Computed values

| Formula | Symmetry | Case | Method | Remark | Result | experiment |
|---|---|---|---|---|---|---|
| tetragonal CrPt2Al | P4/mmm, #123 | - | PET-OMat-S (machine-learned potential) | - | compression modulus 167 GPa | - |
| AgCl | R3m | - | MACE-MPA-0 (machine-learned potential) | - | compression modulus 31 GPa | AgCl (rock salt, Fm-3m): bulk modulus 44.03 GPa (single crystal, 300 K, adiabatic, ultrasonic pulse) |
| triclinic C22H8S6 | P-1, #2 | at 1 GPa | HISS | - | calculated lowest direct band-gap energy E_dir 1.501 eV; harmonic average of the effective mass of holes over crystal directions 2.281 m_e | - |
| orthorhombic Ag3CuAl2 | Amm2, #38 | with the lattice vectors of Ag3CuIn2 | AM05 | - | density of states N(E) averaged over approximately EF ± 0.2 eV 0.281 states/eV per atom | - |
| orthorhombic gallium antimonate | Pnc2, #30 | - | DFT-PBEsol | doubtful: two programs disagree under PBEsol; without LO-TO splitting | highest phonon wavenumber at q = 0 (without LO–TO splitting) 758 cm⁻¹ | - |
| tetragonal PdNiSi | P4/nmm, #129 | - | SevenNet-l3i5 (machine-learned potential) | - | compression modulus 202 GPa | - |
| cubic VAg3 | Pm-3m, #221 | - | hybrid DFT (HSE06) | doubtful: it includes the strain energy of another functional's geometry | formation energy from the elements 0.1 eV per atom | - |
| cubic Be5Fe | F-43m, #216 | - | PBEsol+DMFT | - | maximum dynamically screened moment of a d shell in the paramagnetic state 0.793 μB; maximum instantaneous local moment of a d shell 1.753 μB | - |
| orthorhombic cuprous oxide | Imma, #74 | (010) in-plane biaxial strain of +1% | PET-MAD-S 1.6 (machine-learned potential) | doubtful: it relaxed to a cell whose proportions differ from the given one's by over 8% | cell volume per atom 13 Å³/atom | unstrained Cu2O (Pn-3m): volume 12.97 Å³/atom (diffraction) |
| C2H6Cl2SO | P21 | at 6 GPa | DD-r2SCANH | - | calculated band gap 4.6 eV | - |
| cubic AuCu | Pm-3m, #221 | (001) in-plane biaxial strain of -1.2% | CHGNet 0.3.0 (machine-learned potential) | - | cell volume per atom 15 Å³/atom | unstrained AuCu (P4/mmm): volume 14.39 Å³/atom (diffraction) |
| Pt3Ni2CuAl6 | Cmmm | -2.25% biaxial strain in the (001) plane | DFT (LDA) | - | calculated band gap 0.0 eV | - |
| Be2Hg2Se3Te | Cm | - | hybrid DFT (HSE06) | - | calculated lowest direct band-gap energy E_dir 0.195 eV | - |
| tetragonal BaSrMnZn2As2O2 | I4mm, #107 | +1% biaxial strain parallel to (001), zero out-of-plane strain | BEEF-vdW | - | magnetization M 0.5 μB/atom | - |
| monoclinic PtCo2CuRuAl5 | Cm, #8 | - | DFT-PBEsol | - | density of states N(E) averaged over approximately EF ± 0.2 eV 0.596 states/eV per atom | - |
| Cd2Hg6S5Te3 | P3m1 | - | PET-MAD-S 1.6 (machine-learned potential) | - | cell volume per atom 29 Å³/atom | - |
| Ag4SnSiS6 | Cm | +3% shear strain between [100] and [010] | hybrid DFT (HSE06) | - | calculated lowest direct band-gap energy E_dir 1.104 eV; energy difference ΔE with respect to the unstrained lattice 1.117 meV per atom; shearing stress 0.519 GPa | - |
| TaNb4Ru5 | P2/m | +2.4% uniaxial strain along [001] | DFT (r2SCAN) | doubtful | energy difference ΔE with respect to the unstrained lattice 6.151 meV per atom | - |
| monoclinic copper germanium sulfide | Cc, #9 | - | DFT (r2SCAN) | - | density 4.484 g/cc; average nearest-neighbor distance 2.246 angstrom; unit-cell edge length a 6.421 angstrom; b 11.21 angstrom; c-axis lattice parameter 6.441 angstrom; β angle of the conventional unit cell 109.0 degrees | density 4.36 g/cm³, a = 6.439, b = 11.307, c = 6.42 Å (polycrystal, powder XRD, on the paper's own axes) |
| orthorhombic SrYAuS3 | Cmcm, #63 | - | GW (G0W0@r2SCAN) | - | calculated lowest direct band-gap energy E_dir 2.671 eV | - |
| orthorhombic MoCoNi2Si5 | Imm2, #44 | - | DFT (r2SCAN) | - | cell volume per atom 13 Å³/atom | - |
| Sc5Ta4S | I4/mmm | - | DFT (r2SCAN) | - | second-order elastic constant C44 54.12 GPa; Poisson's ratio νH in the Hill approximation 0.261; longitudinal wave speed cL in a polycrystal 4.582 km/s; aggregate shear-wave velocity VS 2.606 km/s; Debye temperature derived from elastic moduli 312.7 K | - |
| CoAg6Al | P4/mmm | +2.25% biaxial strain in the (001) plane | DFT (r2SCAN) | - | magnetization M 0.0 μB/atom | - |
| Mg2Al2Se3Te2 | P-3m1 | - | vdW-DF | - | formation energy from the elements -1.0 eV per atom | - |